DFT results

vdW-DF-C09 gives KLiTe (P4/nmm) (at 2 GPa) (remark: doubtful) a reciprocal of the direction-averaged inverse hole effective mass of 0.603 m_0.

DFT (PBE) gives InB2N2P (P3m1) a reciprocal of the direction-averaged inverse hole effective mass of 0.289 m_0.

WC gives YScGaN3 (P3m1) a reciprocal of the direction-averaged inverse hole effective mass of 0.640 m_0.

DFT (PBEsol) predicts that CdTe has a reciprocal of the direction-averaged inverse hole effective mass of 0.137 m_0, a Hill-averaged shear modulus G_H of 14.04 GPa, an aggregate Young's modulus Y (VRH) of 37.84 GPa, a stiffness matrix element C11 of 52.74 GPa and a stiffness matrix element C12 of 35.75 GPa. Experiment gives CdTe (F-43m) a hole mass of 0.63 m_e, a shear modulus of 13.9 GPa (polycrystal), a Young's modulus of 36.5 GPa, a C11 of 53.5 GPa (cubic) and a C12 of 36.5 GPa (cubic, single crystal, 300 K, ultrasonic or resonance frequency).

DFT (PBE) gives GaP (+0.8% biaxial strain in the (001) plane) a reciprocal of the direction-averaged inverse hole effective mass of 0.189 m_0, a total energy per atom referenced to zero strain of 1.098 meV atom⁻¹ and an average in-plane normal stress (+ tensile, − compressive) of 1.040 GPa. As measured, unstrained GaP (F-43m) has a hole mass of 0.67 m_e (300 K).

DFT-LDA predicts that antifluorite Li2Te (+1.2% uniaxial strain along [111]) has a reciprocal of the direction-averaged inverse hole effective mass of 0.452 m_0.

GLLB-SC predicts that B1 BaS has a reciprocal of the direction-averaged inverse hole effective mass of 0.693 m_0.

DFT (PBEsol) predicts that rock-salt CaO (Fm-3m) (at 12 GPa) has a reciprocal of the direction-averaged inverse hole effective mass of 0.796 m_0, a Hill-averaged shear modulus G_H of 96.18 GPa, an aggregate Young's modulus Y (VRH) of 241.9 GPa, a stiffness matrix element C11 of 343.8 GPa and a stiffness matrix element C12 of 77.70 GPa. Experimentally, CaO (B1, Fm-3m) at ambient pressure has a shear modulus of 80.59 GPa. Experimentally, CaO (Fm-3m) at ambient pressure has a Young's modulus of 181 GPa (polycrystal, 273 K). Experimentally, CaO (lime, Fm-3m) at ambient pressure has a C11 of 224 GPa (single crystal, 298 K) and a C12 of 60 GPa (single crystal, 298 K).

LDA (VWN) predicts that ScGaAlN3 (P3m1) has a reciprocal of the direction-averaged inverse hole effective mass of 0.679 m_0.

r²SCAN+D3(BJ) predicts that GeC (R-3m) (+1% uniaxial strain along [1-100]) has a reciprocal of the direction-averaged inverse hole effective mass of 0.295 m_0.

DFT-LDA predicts that RbLuTe2 (R-3m) has a reciprocal of the direction-averaged inverse hole effective mass of 0.279 m_0.

LAK predicts that rock-salt CaS (Fm-3m) has a reciprocal of the direction-averaged inverse hole effective mass of 0.559 m_0.

DFT (PBEsol) gives LiGaS2 (I-42d) a reciprocal of the direction-averaged inverse hole effective mass of 0.583 m_0, a Hill-averaged shear modulus G_H of 21.48 GPa, an aggregate Young's modulus Y (VRH) of 55.97 GPa, a stiffness matrix element C11 of 66.71 GPa and a stiffness matrix element C12 of 30.85 GPa.

GLLB-SC predicts that ferroelectric NaNO2 (+0.5% biaxial strain in the (010) plane) (remark: doubtful) has a reciprocal of the direction-averaged inverse hole effective mass of 3.330 m_0.

DFT (PBEsol) predicts that CaSnN2 (R-3m) (remark: doubtful: the gap is so narrow that the bands may be inverted) has a reciprocal of the direction-averaged inverse hole effective mass of 0.785 m_0.

DFT-LDA predicts that ordered Cs0.25Na0.75I (Pm-3m) (remark: doubtful) has a reciprocal of the direction-averaged inverse hole effective mass of 0.681 m_0.

DFT (PBEsol) predicts that zinc-blende ZnS (F-43m) (at 6 GPa) has a reciprocal of the direction-averaged inverse hole effective mass of 0.361 m_0, a Hill-averaged shear modulus G_H of 33.20 GPa, an aggregate Young's modulus Y (VRH) of 90.17 GPa, a stiffness matrix element C11 of 131.2 GPa and a stiffness matrix element C12 of 92.89 GPa. Measurements on ZnS (F-43m) at ambient pressure find a Young's modulus of 87.6 GPa and a C11 of 104.6 GPa (single crystal, 300 K). Measurements on ZnS (cubic, F-43m) at ambient pressure find a shear modulus of 33 GPa (polycrystal, 293 K) and a C12 of 64.75 GPa (single crystal, 293 K). Measurements on ZnS (zincblende, F-43m) at ambient pressure find a hole mass of 0.59 m_e (300 K).

r²SCAN+rVV10 gives LiMgAs (F-43m) a reciprocal of the direction-averaged inverse hole effective mass of 0.328 m_0.

DFT (PBEsol) predicts that K2NaRhF6 (Fm-3m) (remark: doubtful) has a reciprocal of the direction-averaged inverse hole effective mass of 6.099 m_0.

DFT (PBE) gives TiSi2C3 (I-4m2) (+3% biaxial strain in the (001) plane) a reciprocal of the direction-averaged inverse hole effective mass of 0.779 m_0, a total energy per atom referenced to zero strain of 19.41 meV atom⁻¹ and an average in-plane normal stress (+ tensile, − compressive) of 8.971 GPa.

DFT (PBEsol) predicts that zinc-blende SiC (at 6 GPa) has a reciprocal of the direction-averaged inverse hole effective mass of 0.500 m_0. Experiment gives SiC (3C, F-43m) at ambient pressure a hole mass of 0.45 m_e.

DFT (PBE) gives chalcopyrite ZnGeP2 (I-42d) a reciprocal of the direction-averaged inverse hole effective mass of 0.191 m_0. When it is measured, the hole mass is 0.5 m_e (260 to 430 K, transport).

rSCAN predicts that ordered Na0.25Li0.75I (Pm-3m) (remark: doubtful) has a reciprocal of the direction-averaged inverse hole effective mass of 0.747 m_0.

PW91 gives B4 MgSe a reciprocal of the direction-averaged inverse hole effective mass of 0.507 m_0.

DFT (PBEsol) predicts that CaZn2As2 (P-3m1) (at 4 GPa) has a reciprocal of the direction-averaged inverse hole effective mass of 0.153 m_0.

PBE+D3 gives 2H-SnS2 a reciprocal of the direction-averaged inverse hole effective mass of 0.805 m_0.

DFT-LDA gives Ga2AlP3 (I-4m2) a reciprocal of the direction-averaged inverse hole effective mass of 0.246 m_0.

GLLB-SC gives c-BN a reciprocal of the direction-averaged inverse hole effective mass of 0.387 m_0.

DFT (r2SCAN) predicts that PbAs2O6 (P-31m) (on the lattice of PbSb2O6) has a reciprocal of the direction-averaged inverse hole effective mass of 0.739 m_0.

DFT (r2SCAN) predicts that AgNCO (R3m) (on the lattice of NaNCO) has a reciprocal of the direction-averaged inverse hole effective mass of 1.114 m_0.

DFT (PBEsol) gives monoclinic ZrO2 (P21/c) (at 6 GPa) (remark: doubtful) a reciprocal of the direction-averaged inverse hole effective mass of 1.642 m_0.

PBE+D3(BJ) gives AlBP2 (P-4m2) (at 5 GPa) a reciprocal of the direction-averaged inverse hole effective mass of 0.320 m_0.